DFT results

orthorhombic ordered Ta₀.₅Nb₀.₅P (space group No. 44) was studied in PBE, where its atomic volume equals 15.9 Å³/atom. As measured, TiNi (P21/m) has a volume of 13.69 Å³/atom (diffraction). Within MACE-MPA-0 (machine-learned potential), B33 TiNi (space group No. 63) is found to have an atomic volume of 13.8 Å³/atom. Within PBEsol, monoclinic Mn₂Nb₄TiHfP₄ (space group No. 6) is found to have an atomic volume of 14.3 Å³/atom. Within PBEsol, tetragonal ordered AlAs₀.₅P₀.₅ (space group No. 115) is found to have an atomic volume of 21.6 Å³/atom. Within r2SCAN, In2Ga2AlPAs4 (space group Cm) is found to have an atomic volume of 24.4 Å³/atom. tetragonal ordered Zn₀.₅Cd₀.₅O (space group No. 115) was studied in MACE-MPA-0 (machine-learned potential), where its atomic volume equals 14.5 Å³/atom. rhombohedral ordered Ga₀.₅In₀.₅N (space group No. 166) was studied in PBE, where its atomic volume equals 11.4 Å³/atom. When SrO (Fm-3m) is measured, the volume is 17.18 Å³/atom (diffraction). B1 SrO was studied in SevenNet-0+D3(BJ) (machine-learned potential), where its atomic volume equals 17.2 Å³/atom. orthorhombic TiZnO₂Cl₂ (space group No. 25) was studied in PBE+D3(BJ), where its atomic volume equals 16.7 Å³/atom. Within PBEsol, tetragonal Ca₂SrAsBr₃ (space group No. 123) is found to have an atomic volume of 30.5 Å³/atom. In the lab, IrNbSi (Pnma) shows a volume of 14.76 Å³/atom (diffraction). orthorhombic IrNbSi (space group No. 62) was studied in PET-OMAD-S (machine-learned potential), where its atomic volume equals 14.6 Å³/atom. WSiGe (space group Pmmn) was studied in MACE-MPA-0 (machine-learned potential), where its atomic volume equals 14.4 Å³/atom.